Simulation summary

With r²SCAN+rVV10, we obtain for K2CuBi (space group Cmcm) an enthalpy of formation of -0.3 eV/atom.

Calculations on Cu2O3 (space group R-3c) with r²SCAN yield a largest atomic magnetic moment of 0.83 Bohr magnetons, a magnetization of 0.00 T and a ferromagnetic stabilization energy relative to the lowest competing magnetic order of -132.7 meV per magnetic atom.

Calculations on Bi3AlInCu3 (space group #2) with r²SCAN+rVV10 yield an enthalpy of formation of -0.1 eV/atom.

Calculations on NiF2 (space group Pbcn) with r²SCAN+rVV10 yield a magnetic moment of 0.0 μB per atom.

Calculations on TiTa2AgZnSn2Ge (space group P4bm) with r²SCAN yield an enthalpy of formation of -0.1 eV/atom.

Calculations on Cs10Pt3Ge4 (space group I-42m) with HSE06 yield a computed minimum direct band gap of 1.53 eV and a computed band gap with SOC of 1.48 eV.

Experiment gives B7BrNi3O13 (Pca21) a volume of 9.10 Å³/atom (diffraction). Calculations on B<sub>7</sub>BrNi<sub>3</sub>O<sub>13</sub> (space group F-43c, #219) with r²SCAN yield a V/N of 9 A^3/atom.

Calculations on SnNb<sub>2</sub>O<sub>6</sub> (tin niobate) (space group C2/c, #15) with r²SCAN yield an enthalpy of formation of -2.6 eV/atom.